Compound; Space group; Functional; Mean atomic volume [A^3/atom]; experiment
CrP4; C2/c; SCAN; 15.9; -
Ca1 Mg2; #194; PBE+D3; 27.0; volume 28.62 Å³/atom (diffraction)
rhombohedral perovskite cesium germanium triiodide; -; LDA; 38.3; volume 42.79 Å³/atom (293 K, diffraction)
MoBr3 (molybdenum tribromide); #59; vdW-DF2; 31.8; volume 28.53 Å³/atom (diffraction)